First-principles data

When AlWO4 (space group I4_1md, no. 109) is calculated with r²SCAN, the bulk modulus B_0 is 244 GPa. We ran r²SCAN on CaSiO3 (space group R-3, no. 148) and found that its bulk modulus B_0 is 178 GPa. In experiments on CaSiO3 (perovskite, Pm-3m), the bulk modulus is 246 GPa (298 K, extrapolated to zero pressure (unquenchable phase), K0' fixed at 4, XRD compression). When Fe2SnGe (space group P2_1, no. 4) is calculated with r²SCAN, the mass density is 8.19 g/cc, the E_hull (compound itself excluded from the hull) is 300 meV/atom, the cohesive energy E_c is 3.87 eV per atom and the DOS(E_F) is 0.35 per eV per atom. When VWN3 (space group P2_12_12, no. 18) is calculated with r²SCAN (remark: the magnetic order is undecided), the largest local moment is 0.38 Bohr magnetons, the net magnetization is 0.16 T, the magnitude of the spin polarization at the Fermi level is 43 % and the energetic preference for ferromagnetism over the lowest-lying alternative ordering is 3.1 meV per magnetic atom. When ZrMoO5 (space group P2_1/c, no. 14) is calculated with r2SCAN+rVV10, the mass density is 4.64 g/cc, the E_hull (compound itself excluded from the hull) is 74 meV/atom and the cohesive energy E_c is 6.50 eV per atom. When TiCO3 (space group P2_1, no. 4) is calculated with r2SCAN+U+rVV10, the formation enthalpy is -2.36 eV per atom. When LiCo2Al (space group I4/mmm, no. 139) is calculated with r²SCAN, the bulk modulus B_0 is 120 GPa. We ran r²SCAN on Hf4Os3Au (space group Im-3m) and found that its bulk modulus B_0 is 213 GPa. When Li2RhO3 (space group C2/m) is calculated with constrained RPA (on r2SCAN's bands without spin), the cRPA Hund's coupling J for the frontier d bands is 0.23 eV, the energy needed to transfer an electron from one ion to another, normalized by its orbitals' broadening from hopping is 1.28, the frontier d-band interaction-to-bandwidth ratio U/W (cRPA) is 1.68 and the partially screened Coulomb interaction U of the frontier d bands (cRPA) is 2.7 eV. When BaS3 (space group P-42_1m, no. 113) is calculated with HSEsol, the V/N is 23.9 Å3/atom. In the lab, BaS3 (P21212) shows a volume of 24.16 Å³/atom (diffraction). When LaVAl2 (space group P-1, no. 2) is calculated with r²SCAN, the largest local moment is 1.65 Bohr magnetons, the net magnetization is 0.00 T and the magnitude of the spin polarization at the Fermi level is 0.00 %. When FeAl2B2 (space group P4/mbm, no. 127) is calculated with r²SCAN, the V/N is 9.5 Å3/atom. We ran r²SCAN on PtGaSi (space group R-3m, no. 166) and found that its magnetic moment is 0.00 Bohr magnetons per atom. We ran r2SCAN+rVV10 on Te2S5 (space group P2/c, no. 13) and found that its V/N is 28.8 Å3/atom. When Ca3TeSe2 (space group P-3m1, no. 164) is calculated with r²SCAN, the calculated lowest direct bandgap is 2.63 eV. We ran r²SCAN on LaCu2InO5 (space group Pna21) and found that its mass density is 6.32 g/cc, its E_hull (compound itself excluded from the hull) is 65 meV/atom and its cohesive energy E_c is 4.98 eV per atom.